Task: estimate the r2SCAN+rVV10 result for hexagonal yttrium disilicide.
Answer: net magnetic moment μ 0.00 μ_B/atom

Task: estimate the hybrid DFT (HSE06) result for Tl2SiCl6 (space group Fm-3m).
Answer: theoretical Eg 3.87 eV

Task: estimate the DFT (r2SCAN) result for MgRh2Tl (space group Fm-3m).
Answer: theoretical Eg 0.00 eV

Q: What does r2SCAN+U give for rhombohedral lanthanum nickel manganite?
A: The smallest energy separation to the next band among states near the valence band maximum is 0.02 eV, the hole effective mass in the lightest direction is 0.92 m0, the hole effective mass in the heaviest direction is 0.95 m0 and the vertical energy spacing from the valence band edge to the next band below is 0.09 eV.

Task: estimate the r2SCAN+rVV10 result for Mn2ZnAs2 (manganese zinc arsenide) (space group C2/m).
Answer: net magnetic moment μ 0.00 μ_B/atom

Q: What does PBEsol, with HSE06's band energies give for CsMgH3 (space group Pm-3m) (carriers: holes)?
A: The hole mobility along the highest-mobility axis (full matrix elements) is 150 cm2/V·s, the weighted hole mobility μ(m*_DOS/me)^(3/2) is 290 cm2/V·s, the hole momentum relaxation time is 58 fs, the thermopower magnitude at a hole density of 10¹⁸ cm⁻³ from the same model is 500 μV/K, the ρ_acoustic/ρ_total for holes, to the nearest 5% is 10 % and the hole density-of-states effective mass (HSE06 bands) is 1.55 m0.

As measured, LiBO2 (P21/c) has an optical gap of 7.56 eV (vacuum-UV transmission cutoff).
Q: What does DFT (r2SCAN) give for LiBO2 (space group Pca21)?
A: The theoretical Eg is 6.72 eV.

In the lab, MnSe (Fm-3m) shows a formation enthalpy of -178 kJ/mol, or -0.922 eV/atom.
Q: What does r2SCAN+rVV10 give for NiAs-type manganese selenide?
A: The ΔEf is -0.93 eV per atom.

Q: What does r2SCAN+D4 give for La2GeCl2 (space group R-3m)?
A: The V/N is 31.2 Å³ per atom.

Task: estimate the DFT (r2SCAN) result for Mg3ZnO4 (magnesium zinc oxide) (space group Cmmm).
Answer: ΔEf -2.62 eV per atom

Q: What does r2SCAN+rVV10 give for Ba2NiIrI (barium nickel iridium iodide) (space group P-6m2)?
A: The net magnetic moment μ is 0.00 μ_B/atom.

Q: What does DFT (r2SCAN) give for lanthanum tantalum oxynitride (space group Pmc2_1)?
A: The net magnetic moment μ is 0.00 μ_B/atom.

Q: What does hybrid DFT (HSE06) give for RuOsGe3 (ruthenium osmium germanide) (space group P-4c2)?
A: The theoretical Eg is 0.99 eV.

Q: What does DFT (r2SCAN) give for Sr7NiGe (space group P-6m2)?
A: The theoretical Eg is 0.00 eV.

Task: estimate the r2SCAN+rVV10 result for Na2Be3Al2F14 (space group P1).
Answer: ΔEf -3.58 eV per atom

Task: estimate the r2SCAN, for the best-conducting or the mean polarisation result for the Mg-Cu-Al compound MgCuAl (space group Imma) (remark: above a zero of ε1 at 0.70 eV that is too damped to count).
Answer: lowest plasmon resonance energy (max-conductivity or avg. polarization) 14.58 eV